Compound, Space group, Functional, Result, experiment
La2AlCrS6, P21/c, DFT (r2SCAN), elastic modulus c11 112 GPa; elastic modulus c12 68.2 GPa; elastic modulus c13 64.5 GPa; elastic modulus c22 121 GPa; elastic modulus c23 64.6 GPa; elastic modulus c33 152 GPa, -
B4Ta3W, "Pm, no. 6", DFT (r2SCAN), 450 nm reflectance 47 %; 550 nm reflectance 51 %; 633 nm reflectance 53 %; 650 nm reflectance 54 %, -
AuBaSi3Sr, "Fmmm, no. 69", DFT (r2SCAN), mean Bader atomic volume of barium 26.4 Å3; mean Bader atomic volume of strontium 20.2 Å3; mean Bader atomic volume of gold 30.7 Å3; mean Bader atomic volume of silicon 24.2 Å3, -
IrTaTiV, "F-43m, no. 216", DFT (r2SCAN), elastic modulus c11 356 GPa; elastic modulus c12 144 GPa; elastic modulus c44 89.7 GPa, -
Cu12Sc, "I4/mmm, no. 139", DFT (r2SCAN), mean imaginary dielectric constant ε₂ due to interband transitions at wavelengths of 800 to 2500 nm 47, -
Y2ScIrGa3Ge2, Amm2, DFT (r2SCAN), absorption cross section per unit volume of a small sphere in water from 400 to 700 nm 9.1 μm²/μm³; absorption cross section per unit volume of a small sphere in water from 700 to 1350 nm 2.5 μm²/μm³, -
C7H17Cl2F3N2O4Pt, "P-1, no. 2", r²SCAN+rVV10, Pt–O nearest-neighbor distance 1.99 Å; Pt–Cl nearest-neighbor distance 2.33 Å, -
Cl3LiMg, "C2/m, no. 12", hybrid DFT (HSE06), calculated electronic band gap 7.01 eV, -
Rh5SnY2Zn2, "P4/mbm, no. 127", DFT (r2SCAN), "ħω_p 3.92 eV; v_F,rms 4.52 ×10⁵ m/s; ρλ 15.2 ×10⁻¹⁶ Ω m²; minimum plasma energy ħω_p 2.91 eV; largest principal plasma frequency 5.39 eV; ρλ along the most favorable axis 8.49 ×10⁻¹⁶ Ω m²", -
O8P2TiY, "C2, no. 5", r²SCAN+U shifted to the HSE06 gap, "energy at which direct absorption first reaches 1 per micrometre 3.53 eV; calculated blueshift of the absorption onset from the bandgap 0.21 eV; energy at which direct absorption first reaches 10 per micrometre 6.08 eV; linear absorption coefficient (direct transitions, 589 nm) 0.00 per μm; ideal solar cell efficiency for a 0.5 μm thick absorber with direct absorption only 0.7 %", -
RhS3Sn, "P21/m, no. 11", r²SCAN+rVV10, heat of formation -0.50 eV atom⁻¹, -
Ag2GeTeO6, P-31c, r²SCAN shifted to the HSE06 gap, RI at 589 nm (polarization ⊥ c) 2.09; real part of the refractive index for E ∥ c at 589 nm 2.16, -
Mg9Sr3Zn2, "Immm, no. 71", DFT (r2SCAN), 450 nm reflectance 68 %; 550 nm reflectance 72 %; 633 nm reflectance 74 %; 650 nm reflectance 75 %, -
Ag2Mg2Sr, "I4/mmm, no. 139", DFT (r2SCAN), "ħω_p 5.40 eV; v_F,rms 7.25 ×10⁵ m/s; ρλ 13.4 ×10⁻¹⁶ Ω m²; minimum plasma energy ħω_p 4.94 eV; largest principal plasma frequency 5.61 eV; ρλ along the most favorable axis 12.1 ×10⁻¹⁶ Ω m²", -
Cl6K2PbSn, "R3, no. 146", r²SCAN+rVV10, mean Bader atomic volume of potassium 21.9 Å3; mean Bader atomic volume of lead 25.5 Å3; mean Bader atomic volume of tin 23.9 Å3; mean Bader atomic volume of chlorine 35.3 Å3, -
MgNaO7P2Rb, "Pna21, no. 33", DFT (r2SCAN), atomic volume 15.0 Å^3/atom, "volume = 15.06 Å³/atom (298 K, diffraction)"